DFT results

Task: estimate the HSE06 result for ScPtNiZn (No. 119).
Answer: min. optical phonon freq. at Γ (imag. as negative) 132.0 cm^-1

Task: estimate the LDA+SOC result for Pd3Al (No. 140).
Answer: atomic volume 13.9 Å3/atom

Task: estimate the PBEsol result for Ca4Mg4SnGe3 (No. 107).
Answer: formation energy from the elements -0.56 eV per atom

Task: estimate the PBEsol result for ScYAl2N4 (No. 10) (remark: doubtful).
Answer: mean clamped-ion dielectric constant 8.167 and directionally averaged long-wavelength refractive index 2.858

Task: estimate the r2SCAN result for ZnNiP (No. 129).
Answer: density of states within about 0.2 eV of the Fermi energy 0.391 states/eV per atom, isotropically averaged Drude plasma energy 4.945 eV, intraband plasma frequency ωp (E ∥ ab) 5.370 eV, ωp ∥ c 3.959 eV, direction-averaged resistivity scaling figure of merit (ρ0λ) 11.47 10⁻¹⁶ Ω m² and ρλ figure of merit for basal-plane transport 9.842 10⁻¹⁶ Ω m²

Task: estimate the r2SCAN result for wurtzite GaP (No. 186) (under biaxial strain of -2.25% in the (11-20) plane, other dimensions fixed).
Answer: computed Eg (direct) 1.661 eV
Experiment gives GaP (P63mc) a band gap of 2.19 eV (nanostructure, film, 10 K, photoluminescence excitation).

Task: estimate the PBE0 result for LiAgIn2Se3Te (No. 1).
Answer: computed VBM–CBM gap 2.29 eV

Task: estimate the WC result for NaCl (under biaxial strain of +0.8% in the (110) plane).
Answer: atomic volume 22.3 Å3/atom
In the lab, unstrained NaCl (Fm-3m) shows a volume of 22.43 Å³/atom (diffraction).

Task: estimate the HSE06 result for Hg4RhNi (I4/mmm).
Answer: density of states within about 0.4 eV of the Fermi energy 0.315 states/eV per atom and max. Γ phonon freq. (computed cell) 204.6 cm^-1

Task: estimate the PBEsol+DMFT result for NbS2F2 (No. 2).
Answer: largest lasting magnetic moment of any d shell in the paramagnetic regime 0.029 μ_B and maximum instantaneous local moment of a d shell 1.462 μ_B

Q: What does r2SCAN+D3(BJ)-ATM give for Li5VO5 (C2/m) (remark: doubtful)?
A: The electron effective mass is 1.27 m_0.

Task: estimate the PBEsol result for CrTiSiC3 (P3m1).
Answer: atomic volume 11.3 Å3/atom